Q: What does HSE06 hybrid DFT give for MgHgTe$_{2}$ [No. 156]?
A: The average volume per atom is 35 Å³ per atom.

Q: What does DFT-LDA give for CuTlGeS$_{4}$ [No. 82]?
A: The average volume per atom is 21 Å³ per atom.

Q: What does r2SCAN meta-GGA give for D022 VPt$_{3}$ [No. 139]?
A: The average volume per atom is 15 Å³ per atom.
When it is measured, the volume is 14.58 Å³/atom (diffraction).

Q: What does HSE06 hybrid DFT give for Ba$_{3}$Cu$_{2}$AgO$_{6}$ [No. 12]?
A: The average volume per atom is 16 Å³ per atom.

Task: estimate the DFT (PBEsol) result for silver aluminium sulfide [No. 156].
Answer: average volume per atom 18 Å³ per atom
Measurements on it find a volume of 18.14 Å³/atom (diffraction).

Q: What does CHGNet 0.3.0 (machine-learned potential) give for cubic indium phosphide [No. 216]?
A: The average volume per atom is 26 Å³ per atom.
Experiment gives it a volume of 25.27 Å³/atom (diffraction).

Q: What does r2SCAN meta-GGA give for Fr$_{2}$NaInF$_{6}$ [No. 225]?
A: The average volume per atom is 18 Å³ per atom.

Q: What does DFT (PBEsol) give for LaMgAg [No. 139]?
A: The average volume per atom is 25 Å³ per atom.